compound & symmetry & system & functional & average volume per atom [Å³ per atom] & measured \\
\hline
Li$_9$MgIrPd$_7$In$_6$ & P2, #3 & - & r²SCAN+rVV10 & 16 & - \\
ZnAl$_2$As$_2$Te & Pca2$_1$, #29 & - & r2SCAN & 25 & - \\
Sr$_3$Mn$_2$O$_8$ & R$\bar{3}$m, #166 & - & r2SCAN & 14 & - \\
In$_2$TiWB$_4$O$_6$N$_4$ & P312, #149 & - & r2SCAN & 16 & - \\
hexagonal ReB$_2$ & - & - & r2SCAN & 9 & volume = 9.08 Å³/atom (diffraction) \\
TaNi$_{12}$Si$_3$ & Im$\bar{3}$m, #229 & - & r2SCAN & 11 & - \\
Mg$_3$In$_4$ & Cmmm, #65 & - & r²SCAN+rVV10 & 23 & - \\
Y3FeO6 & Cmc21 & - & r²SCANh & 13 & - \\
PtSb$_2$(PO$_4$)$_2$(P$_2$O$_7$)$_2$ & R$\bar{3}$, #148 & - & r²SCAN+rVV10 & 13 & - \\
calcite-type SrCO$_3$ & - & - & r²SCAN+U & 14 & SrCO3 (Pnma): volume = 12.95 Å³/atom (diffraction) \\
Zr$_2$O$_3$ & P$\bar{4}$m2, #115 & - & r2SCAN & 11 & - \\
BaSc$_{12}$Al$_6$N$_9$ & P$\bar{3}$1m, #162 & - & r2SCAN & 17 & - \\
forsterite (Mg2SiO4) & Pnma & - & HSE06 & 10 & volume = 10.34 Å³/atom (diffraction) \\
BaZrN$_2$ & P4/nmm, #129 & - & HSE06 & 18 & - \\
Tl$_2$CS$_3$ & C2/c, #15 & - & r²SCAN+rVV10 & 24 & - \\
Cs$_3$GeTe$_3$ & C2/c, #15 & nonmagnetic calculation & r²SCAN+rVV10 & 44 & Cs3GeTe3 (C2/c): volume = 43.44 Å³/atom (diffraction) \\